Compound, Symmetry, Case, Method, Remark, Result, experiment
Sc₂Rh₄Pt₂B (101) surface, I4/mmm, 13.8 Å film, HSE06 hybrid DFT, doubtful: it includes the strain energy of another functional's geometry, surface formation energy 2.21 J/m², -
HfTiO4, Pnc2, "neutral Hf vacancy, 24-atom cell", DFT-LDA, -, M_tot per cell 0.008 μB; maximum spin magnetic moment on a single atom 0.003 μB, -
Cu₃Sn, P6₃/mmc, "Ta_Cu, 1 in 18", WC, doubtful: it includes the strain energy of another functional's geometry, substitution energy 1.24 eV, -
ordered InP₀.₂₅As₀.₅Sb₀.₂₅ (100) surface, I4̄2m, 12.3 Å film, DFT-LDA, -, electron affinity χ 4.65 eV, -
Rb2AgPS4, P-1, -, r2SCAN meta-GGA, -, theoretical largest energy gap near the Fermi level 2.701 eV; theoretical energy separation between the highest filled and lowest empty states 2.701 eV, "band gap 2.6 eV (298 K, diffuse reflectance)"
HfZr₂MoC₄ (112̄0) surface, R3m, 4.8 Å film, BLYP, -, theoretical energy band gap 0.00 eV, -
NiSe, -, "slab model of the (0001) surface, about 8 Å thick", GGA-PBEsol, -, WF 4.66 eV, -
wolframite-type FeMoO₄ (001) surface, -, 4.9 Å film, HSE06 hybrid DFT, -, maximum spin magnetic moment on a single atom 3.406 μB, -
Mn5Si3-type Y₅Si₃, -, "Cr_Y (15-fold site), 1 in 20", r2SCAN meta-GGA, doubtful: it includes the strain energy of another functional's geometry, substitution energy 2.02 eV, -
Nb₄W₃ (0001) surface, R3̄m, 19.4 Å film, r²SCAN+SOC, -, surface formation energy 3.33 J/m², -
Ta₂Nb₂C₃ (112̄0) surface, R3̄m, 7.8 Å film, HSE06 hybrid DFT, -, WF 3.66 eV, -
Zr₃Ta₂C₅, C2/m, "W_Ta, 1 in 6", GGA-PBEsol, -, D(E) averaged from about 0.4 eV below to about 0.4 eV above EF 0.278 states/eV per atom, -
LuPb₂ (100) surface, I4/mmm, 9.6 Å film, GGA-PBEsol, -, D(E) averaged from about 0.2 eV below to about 0.2 eV above EF 0.951 states/eV per atom, -
Fe2Ir, C2/m, "(001) surface, 11.7 Å film", r2SCAN meta-GGA, -, WF 4.76 eV, -
ordered In₀.₆Ga₀.₂Al₀.₂Sb (100) surface, Imm2, 9.0 Å film, vdW-DF3-opt1, -, theoretical energy band gap 0.51 eV, -
Ga₂Al₂NP₃, Pm, "As_N (next to 2 Al and 2 Ga), 1 in 4", DFT-LDA, doubtful: it includes the strain energy of another functional's geometry, substitution energy 0.39 eV, -